Mn3Cu2Zn3 in Immm, orthorhombic by PBEsol -> total magnetic moment per atom 1.09 μ_B/atom
NpB12 in Fm-3m by HISS -> DOS near EF (about ±0.4 eV) 0.110 states/eV per atom, spin polarization near the Fermi level 15.76 %, highest spin moment of any atom 2.940 Bohr magnetons
Ta5W3N6 in C2/m, monoclinic by r²SCAN+SOC -> DOS near EF (about ±0.4 eV) 0.379 states/eV per atom
CaPdS2O in Cmcm, orthorhombic by r2SCAN -> ρ 4.301 g/cm^3, mean NN distance 2.196 Å, lattice constant a 4.928 Å, b lattice parameter 11.96 Å, c-axis length 5.939 Å, mean distance between the calcium site and the 2 closest atoms 2.500 Å
Ni3Cu7 in C2/m, monoclinic, under biaxial strain of +3% in the (010) plane, other dimensions fixed by EAM (force field) -> strain energy 19.55 meV atom⁻¹, direction-averaged in-plane stress σip (positive for tension) 8.402 GPa
BaMg2LaCu in P4/mmm, tetragonal by SevenNet-l3i5 (machine-learned potential) -> E_f 0.08 eV per atom
Ba2SrTi3O9 in Cm, monoclinic by HSE06 -> calculated direct band gap 3.772 eV
GaCoF6 in R-3, rhombohedral by WC -> DOS near EF (about ±0.2 eV) 0.706 states/eV per atom, spin polarization near the Fermi level -100 %, highest spin moment of any atom 3.116 Bohr magnetons
Pb2SnZnSe4 in Pm, monoclinic by PET-OMat-S (machine-learned potential) (remark: without LO-TO splitting) -> highest Γ-point phonon frequency 190 cm^-1
Sr2Sc2O5 in P4/mmm, tetragonal, under biaxial strain of -2.25% in the (100) plane, other dimensions fixed by HSE06 -> calculated band gap 3.57 eV
TiGe2 in Pnma by r2SCAN -> atomic volume 16.4 Å³ per atom [lab value: TiGe2 (Fddd): volume = 15.97 Å³/atom (diffraction)]
Pd6SbTe2 in I4mm, at 10 GPa by PET-OMat-S (machine-learned potential) -> atomic volume 17.9 Å³ per atom